compound, symmetry, system, functional, volume [Å³/atom], experimental value
VMoGe₄, "P2₁/m, monoclinic", uniaxial strain ∥ [100]: -1%, DFT-PBE, 16.0, -
CrMn₂GaN, "P4/mmm, tetragonal", -3% equibiaxial strain in (001), PET-OMat-S (machine-learned potential), 10.6, -
L12 ScIr₃, -, -, vdW-DF-C09, 14.8, -
BiTaO₄ (bismuth tantalate), "Cmmm, orthorhombic", -, MACE-MPA-0 (machine-learned potential), 14.6, BiTaO4 (Pnna): volume 13.72 Å³/atom (diffraction)
Rb₂LuAgI₆, "Fm3̄m, cubic", -, PET-OMAD-S+D3(BJ) (machine-learned potential), 38.5, -
4H-SiC, P63mc, +1% uniaxial strain along [11-20], DFT-PBEsol, 10.5, "unstrained SiC (27-layer polytype, R3m): volume 10.34 Å³/atom (diffraction)"
TiSiO4, P-6m2, -0.5% uniaxial strain along [11-20], PET-OMat-S (machine-learned potential), 20.9, -
BiRuO3, R3m, -, MACE-MPA-0 (machine-learned potential), 13.5, -